DFT results

Compound; Space group; experiment; Functional; Atomic volume [Å^3/atom]
InPO4; Pnma; InPO4 (Cmcm): volume = 11.75 Å³/atom (diffraction); r²SCAN; 12.4
lead tin telluride Pb₇SnTe₈; Fm-3m, #225; -; r2SCAN+rVV10; 33.9
calcium zinc oxide Ca₂ZnO₃; Immm, #71; -; r²SCAN; 12.8
Ag₁₅ZnTiP₁₅N₃₂; I-4, #82; -; r2SCANh; 11.1
cesium aluminum fluoride CsAlF₄; P4/mbm, #127; CsAlF4 (P-62m): volume = 16.12 Å³/atom (diffraction); r2SCAN+rVV10; 14.7
BiRuS; P21/c; -; r2SCAN+rVV10; 19.5
TaNbO₂I₄; Pmn2₁, #31; -; HSE06; 30.0
cesium aluminum thorium selenide Cs₂₃AlTh₁₂Se₃₆; Cm, #8; -; HSEsol; 36.8
BaPbBi4NiTiSi12O36; P312; -; r²SCAN; 13.2
Ge₅V₆O₂₅; R-3, #148; -; r²SCAN; 15.6
BaGeP₂; I-42d, #122; -; HSE06+D3; 24.4
NaAgGeF6; P-31c; -; HSE06; 14.8